Simulation summary

Crystal	Space group	Case	Theory	Remark	Result	observed
Zr7As8	Fm-3m	-	r2SCAN+rVV10	-	formation energy -1.24 eV per atom	-
MgNiIr	Cmcm	-	PBEsol	-	volume 14.2 Å³ per atom	-
TiTa6CrP8	Cmm2	-	PBEsol	-	volume 14.9 Å³ per atom	-
YHfSb	I4/mmm	-	r²SCAN	-	bulk modulus 89 GPa	-
B4As3P	P-43m	-	HSE06	-	net magnetic moment 0.00 μB per atom	-
CuMg4O5	P-1	-	r2SCAN+U	-	volume 9.3 Å³ per atom	-
TbLu3Fe4Si8	Pm	(10-1)-oriented surface, spin-unpolarized	r²SCAN	-	surface energy 1.80 J/m²	-
LiCo2Ni6Ga9As2	P2/m	-	PBEsol	-	bulk modulus 135 GPa	-
Y5Ru3	Pnma	-	a learned potential, on a structure that the potential relaxed and DFT didn't	-	volume by a learned potential, on a structure that it relaxed and DFT didn't 22.98 Å³ per atom; formation energy by a learned potential, on a structure that it relaxed and DFT didn't -0.232 eV per atom; energy above rivals by a learned potential, on a structure that it relaxed and DFT didn't 84 meV per atom	-
Li3Pt(OH)S2	Immm	-	r²SCAN	-	volume 16.7 Å³ per atom	-
LuHfTaN4	P21	-	r²SCAN	-	shear modulus 134 GPa; Young's modulus 331 GPa	-
Cu2ScInO4	P2/m	-	HSE06	-	net magnetic moment 0.00 μB per atom	-
Fe3Pd	P4/nmm	-	r²SCAN	-	volume 12.7 Å³ per atom	Fe3Pd (Pm-3m): volume = 13.91 Å³/atom (diffraction)
KAgSe	P63/mmc	-	HSE06	-	calculated least direct gap 1.13 eV; calculated band gap with spin-orbit coupling 1.07 eV	-
LaSmO2I2	P4mm	-	r2SCANh	4f levels left out	calculated least direct gap 4.75 eV	-
BaCo2Ge2	I4/mmm	-	r²SCAN	-	formation energy -0.33 eV per atom	-